With r2SCAN+rVV10, we obtain for BaInGe5 (Cmc2_1, #36) a mean atomic volume of 24.1 Å3/atom.
Calculations on Ti2B2N (R-3m, #166) with DFT (r2SCAN) yield a mean atomic volume of 8.9 Å3/atom.
With r2SCAN+D4, we obtain for SiAsCl (Pnnm, #58) a mean atomic volume of 24.4 Å3/atom.
With DFT (r2SCAN), we obtain for lanthanum sulfoiodide (P2_1/c, #14) a mean atomic volume of 32.5 Å3/atom.
Calculations on thallous triiodide (Pnma, #62) with r2SCAN+rVV10 yield a mean atomic volume of 39.4 Å3/atom.
With r2SCAN+rVV10, we obtain for YBF (R-3m, #166) a mean atomic volume of 12.9 Å3/atom.
Calculations on NaNbOF4 (Cc, #9) with r2SCAN+rVV10 yield a mean atomic volume of 14.7 Å3/atom.
Calculations on selenium disulphide (P-3m1, #164) with r2SCAN+D4 yield a mean atomic volume of 21.3 Å3/atom.
Calculations on Li3Zn (P-3m1, #164) with DFT (LDA) yield a mean atomic volume of 15.7 Å3/atom.
Calculations on NaW4O8 (I4/m, #87) with DFT (r2SCAN) yield a mean atomic volume of 11.2 Å3/atom.
With DFT (r2SCAN), we obtain for PdBe4Zn (P6_3mc, #186) a mean atomic volume of 9.7 Å3/atom.
Calculations on NaCo2As2 (I4/mmm, #139) with DFT (r2SCAN) yield a mean atomic volume of 17.0 Å3/atom.
With DFT (r2SCAN), we obtain for Sr6Pd3P5 (Cm, #8) a mean atomic volume of 26.8 Å3/atom.
With DFT (r2SCAN), we obtain for SrCaTiO4 (I4mm, #107) a mean atomic volume of 13.0 Å3/atom.
Calculations on LaBeN2 (Immm, #71) with DFT (r2SCAN) yield a mean atomic volume of 13.2 Å3/atom.
When BaAu2P4 (Fddd) is measured, the volume is 22.54 Å³/atom (293 K, diffraction). Calculations on BaAu2P4 (Fddd, #70) with r2SCAN+rVV10 yield a mean atomic volume of 23.4 Å3/atom.
Calculations on CaRh2PdB2 (Cmmm) with DFT (r2SCAN) yield a mean atomic volume of 13.3 Å3/atom.
With r2SCAN+rVV10, we obtain for PtAl6 (P4/mmm, #123) a mean atomic volume of 16.6 Å3/atom.
Calculations on SrCaTl14 (P4/mmm, #123) with DFT (r2SCAN) yield a mean atomic volume of 29.6 Å3/atom.
Calculations on gallium(I) chloride (Fm-3m, #225) with r2SCAN+D3 yield a mean atomic volume of 28.8 Å3/atom.
Calculations on LaAcAl2O6 (Pmma) with DFT (r2SCAN) yield a mean atomic volume of 11.2 Å3/atom.
With DFT (r2SCAN), we obtain for BaLaF5 (R3m, #160) a mean atomic volume of 15.3 Å3/atom.
With r2SCAN+U+rVV10, we obtain for CdMn2Br6 (P-31m, #162) a mean atomic volume of 27.5 Å3/atom.
With r2SCAN+rVV10, we obtain for AlC2O3 (C2/m, #12) a mean atomic volume of 10.9 Å3/atom.